Sr4Ga6O13 (space group Iba2) was studied in HSE06 with spin-orbit coupling where it matters, at 300 K, where its electron density-of-states effective mass (HSE06) equals 0.32 mₑ.
The (01-18) surface plane of Sc3SbTe2 (space group R-3m) was studied in PBEsol, where its vacuum work function equals 3.54 eV.
Within r2SCAN+U+rVV10, CuC2S2O6F6 (space group P-1) is found to have a mean atomic volume of 12.2 Å^3/atom. Measurements on it find a volume of 13.02 Å³/atom (diffraction).
WGa31Sb24As8 (space group Cm) was studied in HSE06, where its theoretical band-gap energy equals 0.52 eV.
AsSe2 (space group C2) was studied in HSE06, where its theoretical min. direct gap equals 1.23 eV and its theoretical E_g^SOC equals 1.17 eV.
Within r2SCAN, CuZn2GaTe4 (space group I-42m) is found to have a lowest antisite pair formation energy of 0.19 eV.
Within a Pourbaix diagram (r2SCAN+rVV10, with tabulated energies of ions and oxides), In2SbSe (space group P4/mmm) (pH: 7) is found to have a thermodynamic driving force for aqueous decomposition at pH 7 and a potential of 1.23 V of 3.94 eV atom⁻¹, a fraction of atoms, not counting oxygen and hydrogen, that pass into solution or the gas phase at pH 7 and a potential of 1.23 V of 25 % and a volume ratio of oxygen-containing solid products to the parent phase at pH 7 and 1.23 V of 1.3.
Ir2NbAl (space group P4/mmm) was studied in r2SCAN, where its bulk modulus B equals 266 GPa.
Within r2SCAN, a neutral O vacancy in Li5Ti7O16 (space group Pnnm) (O-rich) is found to have an E_form of 5.70 eV.
Sr5Zn6As8 (space group C2/m) was studied in r2SCAN, where its enthalpy of formation equals -0.92 eV atom⁻¹.
Within r2SCAN+rVV10, BaYTl2 (space group P4/mmm) is found to have a mean atomic volume of 31.5 Å^3/atom.
Within r2SCAN, MnZn5 (space group Cmmm) is found to have a theoretical band-gap energy of 0.00 eV.
Within r2SCAN, the (111) surface of AuAl31 (space group Pm-3m) is found to have a γ_surf of 0.91 J/m².
Within r2SCAN, the (0001) surface of hexagonal Mn5Si3 (space group P63/mcm) is found to have a r²SCAN ΔE_ads(O) of -0.89 eV, a r²SCAN ΔE_ads(N) of -0.41 eV and a r²SCAN adsorption energy difference ΔE_N* − ΔE_O* of 0.478 eV.
Within r2SCAN+U, Zn16CrW7O32 (space group C2) is found to have an enthalpy of formation of -1.68 eV atom⁻¹.
Within r2SCAN, Al5O3N3 (space group Pmm2) is found to have a D_calc of 3.01 g/cm3, a formation energy with respect to competing phases of 117 meV/atom and a crystal binding energy relative to isolated atoms of 5.99 eV atom⁻¹.
Within PBE0, LiY(SeO4)2 (space group I-4) (remark: without LO-TO splitting) is found to have a top zone-centre optical mode of 887 1/cm.
Within r2SCAN, the (111) surface plane of K2NaFeO3 (space group Cmme) is found to have an ionisation energy of 2.21 eV.
OsSi4P4 (space group P1) was studied in r2SCAN+rVV10, where its D_calc equals 4.69 g/cm3, its formation energy with respect to competing phases equals -84 meV/atom and its crystal binding energy relative to isolated atoms equals 5.05 eV atom⁻¹.
Interstitial O in Ga2Al4O9 (space group P-3c1) was studied in r2SCAN, against HSE06's band edges, where its donor ionization energy ΔE_D from the conduction band edge equals 5.06 eV, its acceptor level above the VBM equals 3.94 eV and its distance of the deepest charge transition level from the closer band edge equals 2.68 eV.
Within r2SCAN+rVV10, the (11-20) surface plane of La2MgAl3 (space group R-3m) is found to have a vacuum work function of 3.80 eV.
Within r2SCAN, CaMg4Sn2 (space group R-3m) is found to have a magnetization M of 0.00 μB per atom.
Within r2SCAN, the (411) surface plane of La3Ni3Sb4 (space group I-43d) (ISPIN = 1) is found to have a γ_surf of 0.95 J/m².
L-SbOF (space group Pnma) was studied in G0W0 with the Bethe-Salpeter equation (from r2SCAN) (remark: estimated for the indirect exciton, with the direct one at 5.13 eV), where its theoretical optical energy gap from BSE on top of G0W0 equals 4.75 eV.
Ag2CdSnTe4 (space group I-42m) was studied in r2SCAN+rVV10, where its lowest antisite pair formation energy equals 0.12 eV.
Within r2SCAN, the (001) surface plane of CuIn3 (space group P21/m) is found to have a γ_surf of 0.44 J/m².
stannite CuZn2GaSe4 was studied in r2SCAN+rVV10, where its γ_(001) for the most stable termination equals 0.674 J/m².
MgZn2S3 (space group Cmc21) was studied in a fit to the RPA's screening (on r2SCAN's bands), where its inverse screening length equals 1.24 Å⁻¹.
Within r2SCAN, the (110) surface plane of Ge2SiO6 (space group Ibam) is found to have an ionisation energy of 8.04 eV.
The (001) surface of SnIrSe (space group P21) was studied in r2SCAN (remark: may be polar), where its γ_surf equals 1.02 J/m².
Na2HgSnS4 (space group I-4) (face: (0 0 1)) was studied in r2SCAN+rVV10, with faces that a learned potential relaxed and DFT didn't, where its E_form of a 5 nm particle from MLFF-relaxed slabs not re-relaxed in DFT equals -0.696 eV atom⁻¹.
Sr5Ti2N6 (space group P-1) was studied in HSE06, where its theoretical band-gap energy equals 2.43 eV.